Crystal & Space group & Case & Theory & Remark & Result & experiment \\
\hline
hexagonal niobium disilicide & - & +1.5% biaxial strain in the (10-10) plane & LDA & - & electronic DOS in a window of about ±0.2 eV centered on the Fermi energy 0.401 states/eV per atom & - \\
Mo2VHfN2 & Amm2, no. 38 & - & PBEsol & - & electronic DOS in a window of about ±0.2 eV centered on the Fermi energy 0.693 states/eV per atom & - \\
Cu3Ba2O5 & Cmmm, no. 65 & - & vdW-DF3-opt2 & - & electronic DOS in a window of about ±0.2 eV centered on the Fermi energy 0.337 states/eV per atom & - \\
MnPtCu2 & P4/mmm & at 2.5 GPa & mTASK & - & electronic DOS in a window of about ±0.2 eV centered on the Fermi energy 0.181 states/eV per atom; ⟨vF⟩ 8.697 10⁵ m/s; electron spin polarization in an energy window around EF -5.36 %; largest atomic spin magnetic moment 4.308 Bohr magnetons & - \\
Sc4Sb2PTe & P4/mmm & - & mBEEF & - & electronic DOS in a window of about ±0.2 eV centered on the Fermi energy 0.267 states/eV per atom & - \\
MgCd2SnO4 & Imm2 & at 15 GPa & r²SCAN & - & electronic DOS in a window of about ±0.2 eV centered on the Fermi energy 0.076 states/eV per atom & - \\
InAu3Ni & I4mm, no. 107 & - & TASK & - & electronic DOS in a window of about ±0.2 eV centered on the Fermi energy 0.487 states/eV per atom & - \\
HfW2ZrC4 & C2/m, no. 12 & on the lattice of ZrW2TiC4 & BLYP & - & electronic DOS in a window of about ±0.2 eV centered on the Fermi energy 0.300 states/eV per atom & - \\
WVS2Se2 & P3m1 & - & rev-vdW-DF2 & - & electronic DOS in a window of about ±0.2 eV centered on the Fermi energy 0.542 states/eV per atom & - \\
Ta2MnSe4 & C2/m, no. 12 & - & PBEsol & - & electronic DOS in a window of about ±0.2 eV centered on the Fermi energy 0.465 states/eV per atom; electron spin polarization in an energy window around EF 5.38 %; largest atomic spin magnetic moment 3.912 Bohr magnetons & - \\
PtCo2 & Cmcm, no. 63 & -3.6% uniaxial strain along [100] & PBEsol & - & electronic DOS in a window of about ±0.2 eV centered on the Fermi energy 0.790 states/eV per atom; electron spin polarization in an energy window around EF -62.49 %; largest atomic spin magnetic moment 1.737 Bohr magnetons; element-resolved orbital moment for the most magnetic element 0.053 Bohr magnetons; strain energy 12.96 meV atom⁻¹; σ (uniaxial, tension positive) -9.925 GPa & - \\
L10 CoPt & P4/mmm & - & LDA & - & electronic DOS in a window of about ±0.2 eV centered on the Fermi energy 1.133 states/eV per atom; ⟨vF⟩ 3.978 10⁵ m/s; electron spin polarization in an energy window around EF -50.53 %; largest atomic spin magnetic moment 1.706 Bohr magnetons; magnetocrystalline anisotropy per atom (positive favours an easy axis over an easy plane) 1.030 meV atom⁻¹; magnetocrystalline anisotropy constant K (K > 0 for an easy axis) 13.13 MJ/m³ & ordered moment = 1.7 μB (for Co, on a powder), magnetic anisotropy constant = 4.9 MJ/m³ \\
Al2ZnTa & I4/mmm, no. 139 & - & HSE06 & - & electronic DOS in a window of about ±0.2 eV centered on the Fermi energy 0.300 states/eV per atom; ⟨vF⟩ 6.358 10⁵ m/s; VRH shear modulus G 96.82 GPa; VRH-averaged elastic modulus E 235.6 GPa; single-crystal elastic constant C11 218.5 GPa; single-crystal elastic constant C12 136.3 GPa & - \\
Sn4AuNi & P4/mmm, no. 123 & - & SCAN & - & electronic DOS in a window of about ±0.2 eV centered on the Fermi energy 0.390 states/eV per atom & - \\
ZnGeSe & P3m1, no. 156 & - & OFR2 & - & electronic DOS in a window of about ±0.2 eV centered on the Fermi energy 0.324 states/eV per atom; ⟨vF⟩ 8.141 10⁵ m/s & - \\
FeRh3Ni3 & I4mm & on the lattice of FeCo3Ni3 & SCAN+rVV10 & - & electronic DOS in a window of about ±0.2 eV centered on the Fermi energy 1.037 states/eV per atom; electron spin polarization in an energy window around EF -15.57 %; largest atomic spin magnetic moment 2.672 Bohr magnetons & - \\
CrMnPt6 & P4/mmm & - & LDA (VWN) & - & electronic DOS in a window of about ±0.2 eV centered on the Fermi energy 1.153 states/eV per atom; electron spin polarization in an energy window around EF 52.52 %; largest atomic spin magnetic moment 3.687 Bohr magnetons & - \\
alpha-elemental iron & - & +3% biaxial strain in the (110) plane & OFR2 & - & electronic DOS in a window of about ±0.2 eV centered on the Fermi energy 0.901 states/eV per atom; ⟨vF⟩ 4.014 10⁵ m/s; electron spin polarization in an energy window around EF 36.93 %; largest atomic spin magnetic moment 2.249 Bohr magnetons; strain energy 18.48 meV atom⁻¹; average in-plane stress (tensile positive) 8.484 GPa & unstrained Fe (α, Im-3m): ordered moment = 2.175 μB (for Fe, 300 K, spin moment) \\
HgAuSc & P4/mmm, no. 123 & - & PBEsol & - & electronic DOS in a window of about ±0.2 eV centered on the Fermi energy 0.479 states/eV per atom; VRH shear modulus G 33.03 GPa; VRH-averaged elastic modulus E 89.95 GPa; single-crystal elastic constant C11 125.3 GPa; single-crystal elastic constant C12 104.6 GPa; single-crystal elastic constant C13 88.88 GPa & - \\
In5N4P & R3m, no. 160 & - & HSE06 & - & electronic DOS in a window of about ±0.2 eV centered on the Fermi energy 0.058 states/eV per atom & - \\
Al5RhZr & P4/mmm, no. 123 & - & HSE06 & - & electronic DOS in a window of about ±0.2 eV centered on the Fermi energy 0.230 states/eV per atom & - \\
ScAlSi2 & P-3m1 & - & AM05 & - & electronic DOS in a window of about ±0.2 eV centered on the Fermi energy 0.297 states/eV per atom & - \\
Al3Cr & I4/mmm, no. 139 & -2% uniaxial strain along [001] & r²SCAN & not the ground state & electronic DOS in a window of about ±0.2 eV centered on the Fermi energy 0.315 states/eV per atom; electron spin polarization in an energy window around EF -17.62 %; largest atomic spin magnetic moment 2.823 Bohr magnetons & - \\
SnTaZrS6 & Cm, no. 8 & - & r²SCAN+rVV10 & - & electronic DOS in a window of about ±0.2 eV centered on the Fermi energy 0.242 states/eV per atom; VRH shear modulus G 25.45 GPa; VRH-averaged elastic modulus E 62.26 GPa; Poisson's ratio (Hill) 0.223 & - \\
MoV2Se4Te2 & P-6m2, no. 187 & - & HSE06 & - & electronic DOS in a window of about ±0.2 eV centered on the Fermi energy 0.173 states/eV per atom; electron spin polarization in an energy window around EF 38.28 %; largest atomic spin magnetic moment 1.359 Bohr magnetons & - \\
lithium tetrathioantimonate & I4/mmm, no. 139 & at 6 GPa & HSE06 & doubtful: the average over energy may be far from the value at the Fermi level itself, and can even change the other way & electronic DOS in a window of about ±0.2 eV centered on the Fermi energy 0.227 states/eV per atom & - \\
NbSn2S6 & C2/m & - & rev-vdW-DF2 & - & electronic DOS in a window of about ±0.2 eV centered on the Fermi energy 0.231 states/eV per atom & - \\
titanium monosilicide & Cmmm, no. 65 & +1% uniaxial strain along [001] & PBEsol & - & electronic DOS in a window of about ±0.2 eV centered on the Fermi energy 0.534 states/eV per atom; ⟨vF⟩ 4.372 10⁵ m/s; strain energy 0.756 meV atom⁻¹; σ (uniaxial, tension positive) 1.779 GPa & - \\
PdNbTa & P4/nmm, no. 129 & -1.5% biaxial strain in the (001) plane & LDA & - & electronic DOS in a window of about ±0.2 eV centered on the Fermi energy 0.734 states/eV per atom & - \\
Mo3W4 & R-3m, no. 166 & +2.4% biaxial strain in the (0001) plane, other dimensions held & PBEsol & - & electronic DOS in a window of about ±0.2 eV centered on the Fermi energy 0.526 states/eV per atom; strain energy 36.73 meV atom⁻¹; average in-plane stress (tensile positive) 14.89 GPa & - \\
WSi & P213 & - & HSEsol & - & electronic DOS in a window of about ±0.2 eV centered on the Fermi energy 0.392 states/eV per atom & - \\
Al4TiIr3 & P2/m, no. 10 & - & LDA (VWN) & - & electronic DOS in a window of about ±0.2 eV centered on the Fermi energy 0.455 states/eV per atom & - \\